With r2SCANh, we obtain for ZnSnSb$_{2}$ (I$\bar{4}$2d) a length of lattice vector a of 6.298 angstrom and a unit-cell parameter c of 12.636 angstrom. As measured, it has a = 6.273, c = 12.546 Å (chalcopyrite, 298 K).
With revPBE+D3, we obtain for B1 KBr an elastic stiffness c33 of 37.5 GPa, an elastic stiffness c44 of 4.2 GPa and an elastic stiffness c66 of 4.2 GPa. In the lab, it shows a C44 of 5.2 GPa (single crystal).
Calculations on α-Sn with r2SCANh yield a bulk modulus B of 45 GPa. When Sn (Fd-3m) is measured, the bulk modulus is 42.5 GPa (semiconducting form).
With LDA, we obtain for rhodochrosite (MnCO3) (R-3c) a length of lattice vector a of 4.683 angstrom and a unit-cell parameter c of 14.969 angstrom. In the lab, it shows a = 4.78, c = 15.67 Å (rhodochrosite).
With HSEsol, we obtain for Rh (Fm-3m) a modulus of elasticity in shear (isotropic) of 189 GPa, a polycrystalline elastic modulus E of 474 GPa, a polycrystalline Poisson's ratio ν of 0.254, an elastic stiffness c11 of 515 GPa, an elastic stiffness c12 of 225 GPa and an elastic stiffness c13 of 225 GPa. As measured, Rh (Fm-3m) has a shear modulus of 147 GPa (fcc, 298 K, annealed), a Young's modulus of 372 GPa (fcc), a Poisson's ratio of 0.26 (fcc, 298 K, annealed), a C11 of 413 GPa (single crystal) and a C12 of 194 GPa (fcc, 300 K).
Calculations on 1T-TiSe2 (P-3m1) with rev-vdW-DF2 (remark: the same as without the splitting, since it is a metal in rev-vdW-DF2) yield a maximum Gamma-point phonon wavenumber with the LO-TO correction of 295 cm^-1.
Calculations on cubic ZrC with SCAN yield an atomic volume of 13.1 Å3/atom. Measurements on it find a volume of 12.98 Å³/atom (298 K, diffraction).
Calculations on rhombohedral LaAlO$_{3}$ (R$\bar{3}$c) with rVV10 yield an atomic volume of 11.3 Å3/atom. Measurements on LaAlO3 (R-3c) find a volume of 10.85 Å³/atom (diffraction).
Calculations on GdB$_{6}$ (Pm$\bar{3}$m) with HSEsol yield an elastic stiffness c33 of 502 GPa, an elastic stiffness c44 of 53.7 GPa and an elastic stiffness c66 of 53.7 GPa. Experiment gives GdB6 (Pm-3m) a C44 of 42 GPa (single crystal, 200 K, ultrasonic).
Calculations on Ta3N5 (Cmcm) with optB86b-vdW (remark: without LO-TO splitting) yield a top zone-centre optical mode of 881 cm^-1. In experiments on Ta3N5 (orthorhombic Ta3N5, Cmcm), the highest zone-centre phonon is 910 cm⁻¹ (film, 300 K, Raman spectroscopy).
With r2SCAN0, we obtain for monoclinic GaTe a length of lattice vector a of 18.273 angstrom, a cell parameter along the b axis of 4.076 angstrom, a unit-cell parameter c of 10.816 angstrom and a beta of 107.88 deg. Measurements on it find a = 17.404, b = 4.077, c = 10.456 Å (on the paper's own axes).
Calculations on forsterite (Mg$_{2}$SiO$_{4}$) (Pnma) with BEEF-vdW yield a modulus of elasticity in shear (isotropic) of 75.2 GPa, a polycrystalline elastic modulus E of 185 GPa, a polycrystalline Poisson's ratio ν of 0.232, an elastic stiffness c11 of 181 GPa, an elastic stiffness c12 of 61.6 GPa and an elastic stiffness c13 of 57.9 GPa. As measured, it has a shear modulus of 81.1 GPa (295 K, Voigt-Reuss-Hill average of measured elastic constants), a Young's modulus of 201 GPa (orthorhombic, polycrystal, 293 K) and a Poisson's ratio of 0.242 (forsterite).
Calculations on KSbSe2 (P-1) (on the r2SCAN+rVV10 structure) with an optimally tuned hybrid with spin-orbit coupling yield a calculated E$_{gap}$ of 2.41 eV.
With SCAN, we obtain for foordite (SnNb$_{2}$O$_{6}$) an atomic volume of 13.0 Å3/atom. As measured, it has a volume of 12.87 Å³/atom (diffraction).
Calculations on α-CoI2 (P-3m1) with vdW-DF-cx yield a length of lattice vector a of 3.820 angstrom and a unit-cell parameter c of 6.173 angstrom. As measured, it has a = 3.968, c = 6.663 Å (CdI2 type).
With r2SCAN+D3, we obtain for shcherbinaite (V$_{2}$O$_{5}$) an atomic volume of 12.4 Å3/atom. Experiment gives it a volume of 12.80 Å³/atom (292 K, diffraction).
With r²SCAN, we obtain for NaIn(TeO$_{3}$)$_{2}$ (Pbca) a length of lattice vector a of 8.309 angstrom, a cell parameter along the b axis of 13.621 angstrom and a unit-cell parameter c of 10.650 angstrom. Experiment gives it a = 8.265, b = 13.568, c = 10.673 Å (298 K, diffraction, on the paper's own axes).
With AM05, we obtain for CsMnBr3 (P63/mmc) a length of lattice vector a of 7.743 angstrom and a unit-cell parameter c of 6.422 angstrom. Experiment gives it a = 7.618, c = 6.519 Å (diffraction).
Calculations on rock salt LaS (Fm$\bar{3}$m) with r2SCAN0 yield a bulk modulus B of 89 GPa. Measurements on it find a bulk modulus of 89 GPa (powder, synchrotron X-ray diffraction in a diamond anvil cell).
With BEEF-vdW, we obtain for ZrIr (Pm-3m) an atomic volume of 18.2 Å3/atom. Measurements on it find a volume of 18.26 Å³/atom (diffraction).
With AM05, we obtain for fangite (Tl$_{3}$AsS$_{4}$) an atomic volume of 28.4 Å3/atom. In experiments on Tl3AsS4 (Pnma), the volume is 27.39 Å³/atom (diffraction).
Calculations on zinc-blende AlAs (F-43m) with HSEsol (remark: without LO-TO splitting) yield a top zone-centre optical mode of 365 cm^-1. In the lab, it shows a highest zone-centre phonon of 363 cm⁻¹ (zinc blende, Raman).
Calculations on LiZnP (F-43m) with r2SCAN+rVV10 yield a cohesive energy of 2.93 eV/atom.
Calculations on 413 MAX phase AlTi$_{4}$N$_{3}$ with revPBE yield an atomic volume of 11.5 Å3/atom. In the lab, AlTi4N3 (P63/mmc) shows a volume of 11.33 Å³/atom (diffraction).
With PBEsol, we obtain for Cr2(SO4)3 (R-3) a calculated E$_{gap}$ of 1.79 eV.
With PBE, we obtain for corundum-type V$_{2}$O$_{3}$ a length of lattice vector a of 4.894 angstrom and a unit-cell parameter c of 14.285 angstrom. Experimentally, V2O3 (R-3c) has a = 4.933, c = 13.94 Å (α-Al2O3 type).
With r²SCAN, we obtain for rhombohedral S a cohesive energy of 2.90 eV/atom. Experiment gives S (Fddd) a cohesive energy of 279 kJ/mol (enthalpy of atomization).
Calculations on chalcopyrite ZnGeP$_{2}$ (I$\bar{4}$2d) with optB88-vdW (remark: without LO-TO splitting) yield a top zone-centre optical mode of 373 cm^-1. Experimentally, it has a highest zone-centre phonon of 399 cm⁻¹ (optical phonon spectroscopy).
Calculations on Cs$_{2}$ZnGe$_{3}$Te$_{8}$ (P2$_{1}$2$_{1}$2$_{1}$) with r2SCAN+D3 yield a calculated E$_{gap}$ of 0.76 eV. In experiments on Cs2ZnGe3Te8 (P212121), the band gap is 1.07 eV (orthorhombic).
With r²SCAN, we obtain for CePt (Cmcm) a magnetic moment per atom of 0.54 μB/atom.
With B3LYP, we obtain for c-Zr$_{3}$N$_{4}$ (with r2SCAN cell and atomic positions) a calculated E$_{gap}$ of 2.04 eV. As measured, it has a band gap of 1.6 eV (cubic Th3P4 type, direct; spectroscopy combined with theory, soft X-ray spectroscopy).
Calculations on α-BaZn$_{2}$As$_{2}$ with r2SCAN0 yield a calculated E$_{gap}$ of 1.60 eV. When BaZn2As2 (tetragonal ThCr2Si2-type (beta), I4/mmm) is measured, the band gap is 0.23 eV (ceramic, four-probe dc conductivity).